First-principles data

r2SCAN gives PtNi (#166) (under biaxial strain of +1% in the (11-20) plane) a magnetic moment per atom of 0.57 μB per atom. In experiments on unstrained Ni0.5Pt0.5 (alloy, Fm-3m), the saturation moment per atom is 0.22 μB (average moment per atom).
rMS-RPBEl gives Cd4SnSiO8 (#216) (remark: doubtful) a hole effective mass (harmonic mean over directions) of 1.396 m₀.
r2SCAN predicts that InGaN2 (#160) has a calculated smallest valence-to-conduction band gap at the same k-point of 0.521 eV. When In0.5Ga0.5N (alloy, wurtzite, P63mc) is measured, the band gap is 1.75 eV (film, 295 K, optical absorption).
r2SCAN gives K2Li4LaAcAs4 (#12) (under biaxial strain of +1% in the (001) plane) a calculated band gap Eg of 1.31 eV.
PET-OMat-S (machine-learned potential) gives ZnCd3SSe2Te (#8) (ε = +3% along [010], all other strain components zero) an energy relative to the unstrained structure of 5.529 meV per atom and a uniaxial stress (+ tensile, − compressive) of 2.008 GPa.
PBEsol predicts that Ra2SrWO6 (#12) has an enthalpy of formation of -2.77 eV per atom.
HISS predicts that Mg3RhCu2 (#164) has a calculated band gap Eg of 0.00 eV.
r2SCAN predicts that HfTaN (#31) (with the lattice vectors of HfZrN) has a density of states within about 0.2 eV of the Fermi energy of 0.475 states/eV per atom, a Drude ħω_p (rms average over x, y and z) of 3.784 eV and a direction-averaged resistivity scaling figure of merit (ρ0λ) of 15.18 10⁻¹⁶ Ω m².
PBEsol gives Sr2ZrTiO6 (#6) a hole effective mass (harmonic mean over directions) of 2.898 m₀, an arithmetic mean of the Voigt and Reuss shear moduli of 31.71 GPa, a Young's modulus (Voigt–Reuss–Hill average) of 83.69 GPa, an ω_max(Γ) of the simulation cell of 824.5 1/cm, an energy relative to the composition-weighted average of SrTiO3 and SrZrO3 in their P21/m forms of 7.616 meV per atom and a Poisson's ratio (Voigt–Reuss–Hill average) of 0.320.
r2SCAN gives MgAg2SiS4 (#82) an electron band mass of 0.25 m₀.
PBEsol gives Nb3CN2 (P-62m) an enthalpy of formation of -1.00 eV per atom.
r2SCAN gives B3AlP3As (#25) a calculated smallest valence-to-conduction band gap at the same k-point of 0.291 eV.
PBEsol predicts that Ga3AlP2Bi2 (#156) has a bulk modulus B0 of 56 GPa.
MACE-MPA-0 (machine-learned potential) gives HgZn3O4 (#115) a V/N of 13.8 Å³/atom.
HSE06 gives AlB3As4 (#160) (at p = 20 GPa) a calculated band gap Eg of 0.00 eV.
r2SCAN predicts that Cd4Hg4S7Se (#156) has a hole effective mass (harmonic mean over directions) of 0.179 m₀.
HSE06 gives Mg7ZnSi4 (P-43m) an arithmetic mean of the Voigt and Reuss shear moduli of 46.89 GPa, a Young's modulus (Voigt–Reuss–Hill average) of 111.3 GPa, an elastic stiffness c11 of 125.3 GPa, an elastic stiffness c12 of 26.33 GPa, an elastic stiffness c44 of 45.22 GPa and a Poisson's ratio (Voigt–Reuss–Hill average) of 0.187.
rVV10 predicts that CoTeI (Pmmn) (remark: without LO-TO splitting) has a highest phonon wavenumber at q = 0 (without LO–TO splitting) of 231 1/cm.
PET-OMAD-S (machine-learned potential) predicts that Ti4GeC2P (P-6m2) has a V/N of 12.6 Å³/atom.
r2SCAN predicts that YSc3Al4Si4 (#8) has a density of states within about 0.4 eV of the Fermi energy of 0.307 states/eV per atom.
HSE06 predicts that V2AlC MAX phase (P63/mmc) (+4.5% uniaxial strain along [1-100], other dimensions held) has a lowest optical-branch frequency at the BZ center (negative for an imaginary mode) of 108.4 1/cm.
PBEsol predicts that Rb2CaCl2Br2 (#139) has a lowest optical-branch frequency at the BZ center (negative for an imaginary mode) of 34.47 1/cm, a mean electronic dielectric constant ε∞ of 2.724, a directionally averaged long-wavelength refractive index of 1.650 and a double refraction (ne − no) of 0.018.
LDA (VWN) gives Hf4Fe (I4/m) (at 6 GPa) a density of states within about 0.2 eV of the Fermi energy of 1.149 states/eV per atom and a largest atomic spin magnetic moment of 0.000 μB.
r²SCAN+D3(BJ) gives C3ClN (#11) a lowest optical-branch frequency at the BZ center (negative for an imaginary mode) of 49.00 1/cm.
HSE06 predicts that RbLi2SbBr6 (R-3) (+1.6% biaxial strain in the (0001) plane) has a lowest optical-branch frequency at the BZ center (negative for an imaginary mode) of 34.72 1/cm.
AM05 gives TiPtAuCu (I-4m2) an enthalpy of formation of -0.50 eV per atom.
PBEsol gives wurtzite cadmium selenide (#186) (-1.5% (0001) biaxial strain, out-of-plane dimension fixed) an energy relative to the unstrained structure of 5.271 meV per atom and an average in-plane normal stress (+ tensile, − compressive) of -1.903 GPa.
r2SCAN predicts that FeCuS (#129) has a V/N of 13.0 Å³/atom.
mBEEF predicts that SrBa3S4 (P4/mmm) has a V/N of 32.2 Å³/atom.
r²SCAN+D3(BJ)-ATM predicts that AuAlF6 (#148) has an enthalpy of formation of -2.29 eV per atom.
r2SCAN predicts that FeRhAl2 (#123) has an enthalpy of formation of -0.65 eV per atom.
WC gives CaMgAgAuCd (C2221) a density of states within about 0.2 eV of the Fermi energy of 0.491 states/eV per atom.